DFT results

At the r²SCAN+D3 level, double perovskite La2MgTiO6 shows a volume of 12.1 Å³ per atom. When it is measured, the volume is 12.10 Å³/atom (diffraction).
At the PET-MAD (a learned potential that was trained on r²SCAN), at its own relaxed structure and not DFT's level, orthorhombic GeSe shows a volume of 24.8 Å³ per atom. As measured, it has a volume of 22.91 Å³/atom (diffraction).
At the RPBE level, Ba2GdInTe5 in Cmc21 shows a volume of 39.7 Å³ per atom. Measurements on it find a volume of 35.32 Å³/atom (153 K, diffraction).
According to r²SCANh, ThCr2Si2-type BaPd2As2 in I4/mmm has a volume of 21.0 Å³ per atom.
According to HSE06+D3, calciotantite (CaTa4O11) has a volume of 12.6 Å³ per atom. As measured, CaTa4O11 (P6322) has a volume of 12.81 Å³/atom (diffraction).
According to B3LYP, SrB4O7 in Pmn21 has a volume of 8.6 Å³ per atom. In the lab, it shows a volume of 8.42 Å³/atom (diffraction).
According to DFT-HSE06, LaPt in Cmcm has a volume of 25.3 Å³ per atom.
According to revTPSS, InCl3 in C2/m has a volume of 34.4 Å³ per atom.
At the r²SCAN+D3 level, rocksalt CaSe in Fm-3m shows a volume of 25.6 Å³ per atom.
According to r²SCAN+D3, PrPt in Pnma has a volume of 24.2 Å³ per atom.
At the revPBE level, beta-BeI2 (remark: it relaxed far from the starting structure) shows a volume of 44.4 Å³ per atom. Experiment gives BeI2 (I41/acd) a volume of 33.01 Å³/atom (diffraction).
According to DFT-PBEsol, CsCl-type LaMg has a volume of 29.9 Å³ per atom. Measurements on it find a volume of 31.17 Å³/atom (diffraction).